Computed values

crystal & symmetry & system & theory & atomic volume [Å³ per atom] & measured \\
\hline
AlAsGa₂Sb₂ & No. 156 & - & DFT (LDA) & 26.2 & - \\
wurtzite indium arsenide & No. 186 & -0.8% uniaxial strain along [0001] & DFT-PBEsol & 28.1 & unstrained InAs (F-43m): volume = 27.79 Å³/atom (diffraction) \\
CdGa₄SSb₄ & No. 160 & - & PET-OMAD-S (machine-learned potential) & 27.8 & - \\
Al₂CO (aluminum monoxycarbide) & No. 115 & -1% biaxial strain in the (001) plane & TM & 11.0 & - \\
BaPbC4N4S4 & C2 & - & DFT-r2SCAN & 20.4 & - \\
Li4SrAs2 & R-3m & - & DFT-PBEsol & 18.7 & - \\
Sr2MgZn & R3m & - & DFT-HSE06 & 39.5 & - \\
strontium scandium niobium oxide (Sr₂ScNbO₆) & No. 148 & - & DFT-PBEsol & 12.9 & - \\
La₄O₄Se₃ & No. 38 & -2.4% biaxial strain in the (010) plane & PET-MAD-S 1.6 (machine-learned potential) & 20.3 & unstrained La4O4Se3 (Amm2): volume = 21.19 Å³/atom (diffraction) \\
titanium tungsten nitride (Ti₃WN₂) & No. 74 & - & optB88-vdW & 12.3 & - \\
2H-YCuO2 & P63/mmc & at 5 GPa & AM05 & 14.6 & - \\
intermetallic NiAg₅ & No. 65 & -0.75% biaxial strain in the (001) plane & DFT-PBEsol & 15.5 & - \\
molybdenum bromide (MoBr₆) & No. 162 & at 3 GPa & DFT (LDA) & 24.0 & - \\
intermetallic Nb₃NiMo₄ & No. 123 & - & PET-OMat-S (machine-learned potential) & 16.1 & - \\
lithium cadmium tin bromide (Li₂CdSnBr₆) & No. 146 & -0.75% biaxial strain in the (10-10) plane & DFT-HSE06 & 27.7 & - \\
In₂Nb₂NiPdZn₂ & No. 115 & - & DFT-PBEsol & 16.0 & - \\
Mg2PtSi & P63/mmc & - & HISS & 16.7 & volume = 16.73 Å³/atom (diffraction) \\
gallium bismuth antimonide (Ga₄Bi₃Sb) & No. 215 & - & PET-OMAD-S (machine-learned potential) & 30.9 & - \\
Al5As2P3 & R3m & +0.75% biaxial strain in the (0001) plane & r2SCAN+D4 & 21.5 & - \\
Ba₂N₂Te & No. 12 & - & DFT-r2SCAN & 28.0 & - \\
gamma-TiCu & P4/nmm & -3% biaxial strain in the (110) plane & optB88-vdW & 13.7 & unstrained TiCu (P4/nmm): volume = 14.22 Å³/atom (diffraction) \\
hafnium zirconium molybdenum nitride (Hf₂Zr₃MoN₆) & No. 189 & - & HSEsol & 11.2 & - \\
magnesium zinc cadmium oxide (MgZnCdO₃) & No. 1 & - & DFT-PBEsol & 13.1 & - \\
C₂Si₃ & No. 8 & -1.6% biaxial strain in the (001) plane & GFN1-xTB (tight binding) & 12.7 & - \\